At the HSE level, PdS2Br6 (P-1, no. 2) (at 4 GPa) shows a calculated minimum vertical band gap of 1.863 eV.
According to B1WC, CO2 (Pbcn, no. 60) (at 8 GPa) has a calculated minimum vertical band gap of 8.502 eV.
According to r2SCAN+rVV10, ordered GeSe0.75Te0.25 (Pm, no. 6) (uniaxial [010] strain of -1.6%) has a calculated minimum vertical band gap of 0.941 eV.
According to HSE, copper scandium aluminum oxide (Cu2ScAlO4) (R-3m, no. 166) has a calculated minimum vertical band gap of 3.535 eV.
According to HSE12+SOC, C4H12Br6O4Ta2 (P-1) (at 1 GPa) has a calculated minimum vertical band gap of 3.930 eV.
At the PBEsol+D3(BJ) level, GeH3Br (Cmc2_1, no. 36) shows a calculated minimum vertical band gap of 3.740 eV.
According to HSE, lanthanum molybdenum nitride (LaMoN3) (Ama2, no. 40) (at the lattice parameters of YMoN3) has a calculated minimum vertical band gap of 2.284 eV and an optical transition energy (median) of 6.157 eV.
According to HSE, Ti2RuNiBi2 (I-42d) (+1.6% biaxial strain in the (001) plane) has a calculated minimum vertical band gap of 0.802 eV, a harmonic average of the effective mass of holes over crystal directions of 0.560 m0, an E_strain of 6.830 meV/atom and a mean in-plane stress (negative in compression) of 3.529 GPa.
According to HSE06+D3, Ar (R-3m, no. 166) (at 2 GPa) has a calculated minimum vertical band gap of 10.60 eV and an enthalpy difference with respect to bcc of -6.340 meV/atom. Measurements on Ar (Fm-3m) at ambient pressure find a band gap of 14.2 eV (exciton series limit in absorption and reflection).
At the HSE06@PBE level, indium gallium phosphide (In5GaP6) (P3m1, no. 156) (-1% equibiaxial strain in (0001)) shows a calculated minimum vertical band gap of 1.236 eV.
At the r2SCAN+SOC level, TiMnPtAl (F-43m) shows a calculated minimum vertical band gap of 0.674 eV.
At the HSE level, La3LuSc2O9 (P3m1) (-1% biaxial strain in the (0001) plane) shows a calculated minimum vertical band gap of 4.501 eV, an E_strain of 2.420 meV/atom and a mean in-plane stress (negative in compression) of -2.678 GPa.
According to HISS+SOC, Mo2ZrSe4Te2 (Cm, no. 8) (-1.5% equibiaxial strain in (010)) has a calculated minimum vertical band gap of 0.669 eV.
At the AM05 level, ordered GaAlTe2.5Se0.5 (P1, no. 1) shows a calculated minimum vertical band gap of 1.130 eV.
At the HSE level, lanthanum titanium oxide (La4Ti3O12) (R-3, no. 148) shows a calculated minimum vertical band gap of 4.630 eV. In experiments on it, the band gap is 3.9 eV (powder, diffuse reflectance).
At the PBEsol0 level, La4Mg4N4SO3 (Cm, no. 8) (+1.5% equibiaxial strain in (001)) shows a calculated minimum vertical band gap of 2.578 eV.
According to HSE, ScInAlN3 (P3m1) has a calculated minimum vertical band gap of 1.989 eV.
According to HSE, SnPtS4 (P-4m2) (+3% uniaxial strain along [001], other dimensions held) has a calculated minimum vertical band gap of 2.444 eV, an E_strain of 5.010 meV/atom and a uniaxial tensile stress (negative in compression) of 2.350 GPa.
According to HSE, SnPb7S6Se2 (C2/m, no. 12) (-0.5% equibiaxial strain in (100)) has a calculated minimum vertical band gap of 0.647 eV, an E_strain of 0.387 meV/atom and a mean in-plane stress (negative in compression) of -0.423 GPa.
At the GGA-PBEsol level, orthorhombic-I ZrO2 (-1.6% equibiaxial strain in (001)) shows a calculated minimum vertical band gap of 3.857 eV. When unstrained ZrO2 (monoclinic, P21/c) is measured, the smallest direct gap is 5.3 eV (electron energy loss spectroscopy).
At the LDA level, C6HCl2N3O6 (C2, no. 5) shows a calculated minimum vertical band gap of 2.704 eV.
At the HSE level, mercury tungsten nitride (Hg3WN4) (I-42m, no. 121) shows a calculated minimum vertical band gap of 1.538 eV.
At the rVV10 level, C9H8BrNO2 (P-1, no. 2) (at 4 GPa) shows a calculated minimum vertical band gap of 1.353 eV.
According to HSE, SrSiVSbO8 (P3, no. 143) has a calculated minimum vertical band gap of 4.619 eV.